Simulation summary

Crystal & Symmetry & System & Method & Remark & Result & measured \\
\hline
Bi$_{2}$CaO$_{6}$ & #162 & (0001)-plane biaxial strain: -0.5% & r2SCAN & - & energy relative to the unstrained cell 0.557 meV/atom; mean in-plane stress, positive in tension -1.215 GPa & - \\
Zn$_{3}$SnTe$_{4}$ & #215 & - & r2SCAN & - & volume 32.6 Å³ per atom & - \\
Nb$_{2}$Ca$_{4}$O$_{9}$ & #176 & - & PBEsol & without LO-TO splitting & highest zone-center phonon 798 cm⁻¹ & - \\
B$_{2}$CSe & #122 & - & PBEsol & - & hole mass (harmonic mean over directions) 0.347 m_e; shear modulus (Hill average) 183.9 GPa; Young's modulus (Hill average) 421.9 GPa; elastic constant C11 403.7 GPa; elastic constant C12 73.06 GPa & - \\
Ta3NbAs4P4 & P1 & - & PBEsol & - & bulk modulus 156 GPa & - \\
Cs2CdO2 & I4/mmm & - & PBEsol & - & calculated band gap 1.70 eV & - \\
Mg$_{6}$TeS$_{4}$Se & #8 & - & AM05 & doubtful: it includes the strain energy of another functional's geometry & formation energy -1.22 eV per atom & - \\
CoKO$_{2}$ & #129 & - & HSE06 & not the ground state & calculated band gap 2.84 eV & - \\
TaYAs & #139 & - & HSE06 & - & bulk modulus 128 GPa & - \\
FrAu3S2 & P-3m1 & - & LDA+SOC & - & calculated smallest direct gap 1.297 eV & - \\
SnZnCu$_{2}$Se$_{4}$ & #121 & (110)-plane biaxial strain: +1% & r2SCAN & - & lattice constant a 5.696 Å; lattice constant c 11.53 Å; density 5.566 g/cm³; mean distance to the nearest neighbour 2.447 Å; shortest distance from Zn to its first shell of neighbours 2.477 Å; longest distance from Zn to its first shell of neighbours 2.489 Å & unstrained SnZnCu2Se4 (stannite, I-42m): a = 5.681, c = 11.34 Å (300 K), density = 5.67 g/cm³ (298 K) \\
In$_{2}$SSe$_{2}$ & #166 & - & rMGGAC & - & calculated band gap 0.92 eV & - \\
AlInSe$_{3}$ & #9 & - & HSE06 & - & mean distance from the Se site to its first shell of neighbours 2.509 Å & - \\
SnPd$_{5}$ & #5 & - & r2SCAN+SOC & - & density of states within about 0.2 eV of the Fermi level 0.577 states/eV per atom & - \\
CuC2NH2Br & P-1 & +1.2% biaxial strain in the (010) plane & rev-vdW-DF2 & - & volume 13.7 Å³ per atom & unstrained CuC2NH2Br (P-1): volume = 13.89 Å³/atom (120 K, diffraction) \\
Cu$_{3}$RuTi$_{4}$ & #99 & - & LAK & doubtful: it includes the strain energy of another functional's geometry & formation energy -0.13 eV per atom & - \\